MnRu2PtNi4 (P4/mmm), on the lattice of MnCo2PtNi4; vdW-DF-cx; N(E) within ~0.2 eV of E_F 1.377 states/eV per atom; DOS spin polarization near E_F 13.93 %; largest local magnetic moment (spin contribution) 2.043 μ_B
chromium monosilicide (P212121); DFT (PBEsol); N(E) within ~0.2 eV of E_F 1.048 states/eV per atom
zinc-blende mercury telluride; PET-OMAD-S (machine-learned potential); ΔE (vs. P63/mmc phase) -113.9 meV/atom
Ag1 F4 Sb1 (Pmn21); PET-MAD-S 1.6 (machine-learned potential) (remark: doubtful: it relaxed to a cell whose proportions differ from the given one's by over 8%); lowest optical-branch frequency at the BZ center (negative for an imaginary mode) -97.28 cm^-1
lead telluride (P63/mmc), -1% axial strain in the [0001] direction; DFT (PBEsol); atomic volume 34 Å³/atom; vs lab value: unstrained PbTe (Fm-3m): volume = 33.73 Å³/atom (diffraction)
Zr5W4 (I4/mmm), on the lattice of Nb5W4; DFT (PBEsol); N(E) within ~0.2 eV of E_F 1.249 states/eV per atom
Mg2HfAl (P4/mmm); HSE06 hybrid DFT; bulk modulus B_0 76 GPa
rhombohedral BiAlO3 (R3c), +1.2% axial strain in the [11-20] direction; HSE06 hybrid DFT; a-axis lattice constant 5.359 Å; unit-cell parameter c 13.35 Å; ρ_calc 8.446 g/cm^3; mean nearest-neighbor separation 1.945 Å; min. O–1NN distance 1.864 Å; maximum first-shell bond length around oxygen 2.010 Å; vs lab value: unstrained BiAlO3 (R3c): a = 5.375, c = 13.391 Å (powder); unstrained BiAlO3 (perovskite, R3c): density = 8.201 g/cm³ (from unit-cell volume)
KAlTe2 (potassium aluminum telluride) (Cccm); SCAN+rVV10; atomic volume 35 Å³/atom
Cl2 Ni1 O1 Pt1 (C2/c); MACE-MPA-0 (machine-learned potential) (remark: doubtful: it relaxed to a cell whose proportions differ from the given one's by over 8%); Voigt–Reuss–Hill shear modulus 8.64 GPa; Hill-averaged Young's modulus 23.42 GPa; VRH Poisson's ratio 0.355; longitudinal sound speed in the polycrystalline material 2.697 km s⁻¹; shear sound speed (polycrystalline) 1.279 km s⁻¹; Debye temperature (elastic) 154.3 K
ZrTiZnGa intermetallic (I-4m2); DFT (PBEsol); ΔH_f -0.4 eV per atom
Zr2NbSb (P4/mmm); DFT (PBEsol); lowest optical-branch frequency at the BZ center (negative for an imaginary mode) 133.2 cm^-1